Calculated properties

At the GGA-PBEsol level, Li2CdSiTe4 [I-42m] shows a volume per atom of 30 Å³ per atom.

At the HSE level, In4PAsSb2 [#25] (at 3 GPa) shows a volume per atom of 29 Å³ per atom.

At the r2SCAN+rVV10 level, Ru3Ni2Al5 [#10] shows a volume per atom of 13 Å³ per atom.

According to PET-MAD-S 1.6 (machine-learned potential), GaAlPSb [#25] has a volume per atom of 25 Å³ per atom.

At the DFT-LDA level, diamond-cubic Ge [Fd-3m] (at 3 GPa) shows a volume per atom of 21 Å³ per atom. In experiments on Ge (Fd-3m) at ambient pressure, the volume is 22.64 Å³/atom (298 K, diffraction).

According to GGA-PBEsol, SnGe2SiO8 [#71] has a volume per atom of 10 Å³ per atom.

At the GGA-PBEsol level, Lu2O2Te [P-3m1] (-1% biaxial strain in the (10-10) plane) shows a volume per atom of 17 Å³ per atom.

At the optB86b-vdW level, HfSe [#194] shows a volume per atom of 19 Å³ per atom.

At the HSE level, BaSrZn2SiAl [#156] shows a volume per atom of 27 Å³ per atom.

According to r²SCAN, stannite-type Cu2ZnSnS4 (+1.5% uniaxial strain along [100]) has a volume per atom of 20 Å³ per atom. Experimentally, unstrained Cu2ZnSnS4 (I-4) has a volume of 20.02 Å³/atom (293 K, diffraction).

At the r2SCAN+SOC level, Ca2Cu2In [#71] shows a volume per atom of 22 Å³ per atom.

According to HSE, TaPd [#51] has a volume per atom of 16 Å³ per atom.

At the PET-OMat-S (machine-learned potential) level, CoCu5 [#10] shows a volume per atom of 12 Å³ per atom.

At the HSE06+D3(BJ) level, TiS3 [Cmcm] (+0.75% biaxial strain in the (010) plane) shows a volume per atom of 18 Å³ per atom. As measured, unstrained TiS3 (P21/m) has a volume of 18.12 Å³/atom (293 K, diffraction).

According to HSE, MnCo2Al3 [#123] (remark: doubtful) has a volume per atom of 12 Å³ per atom.

At the r²SCAN level, Cs2CdZnF6 [#225] shows a volume per atom of 16 Å³ per atom.

According to r²SCAN, Sc2FeCuCo4C2 [#139] (at 8 GPa) has a volume per atom of 11 Å³ per atom.

According to HSE, Ag2ZnPbTe4 [#82] has a volume per atom of 33 Å³ per atom.

According to PET-OMat-S (machine-learned potential), cubic InP [#216] has a volume per atom of 26 Å³ per atom. When it is measured, the volume is 25.27 Å³/atom (diffraction).

At the MS2 level, ordered AlAs0.5Sb0.5 [#115] (-1.5% uniaxial strain along [110]) shows a volume per atom of 26 Å³ per atom.

According to MACE-MPA-0+D3(BJ) (machine-learned potential), CuNbO3 [C2/m] (-2% biaxial strain in the (001) plane) has a volume per atom of 13 Å³ per atom. In the lab, unstrained CuNbO3 (C2/m) shows a volume of 13.54 Å³/atom (diffraction).

At the r²SCAN level, Ag2SnGeBr6 [#146] (remark: doubtful: this method may have relaxed the cell to another structure than the given one) shows a volume per atom of 32 Å³ per atom.

At the HSE level, Ca2SnF8 [#12] shows a volume per atom of 14 Å³ per atom.

At the PBEsol+D3(BJ) level, BiSI [#156] shows a volume per atom of 30 Å³ per atom. Measurements on BiSI (Pnma) find a volume of 29.62 Å³/atom (diffraction).

According to SCAN, Li3Tl [#225] (+0.5% biaxial strain in the (111) plane) has a volume per atom of 18 Å³ per atom. In experiments on unstrained Li3Tl (Fm-3m), the volume is 18.55 Å³/atom (diffraction).

At the GGA-PBEsol level, Nb2AlC [#166] shows a volume per atom of 15 Å³ per atom.

At the PET-MAD-S 1.6+D3(BJ) (machine-learned potential) level, SrCa5P3At3 [#8] (at 6 GPa) shows a volume per atom of 27 Å³ per atom.

At the PET-MAD-S 1.6 (machine-learned potential) level, ordered Ga0.25Al0.75P [#156] shows a volume per atom of 21 Å³ per atom.

At the HSE level, LaCu2Zn2 [I4/mmm] (+3% biaxial strain in the (110) plane) shows a volume per atom of 19 Å³ per atom.

At the r²SCAN level, AgAlO2 [#194] (+1% biaxial strain in the (0001) plane) shows a volume per atom of 11 Å³ per atom. Measurements on unstrained AgAlO2 (P63/mmc) find a volume of 11.09 Å³/atom (diffraction).

According to vdW-DF-cx, SrSc2ZrO6 [#164] has a volume per atom of 14 Å³ per atom.

At the GGA-PBEsol level, HfPdCu4 [#216] shows a volume per atom of 13 Å³ per atom.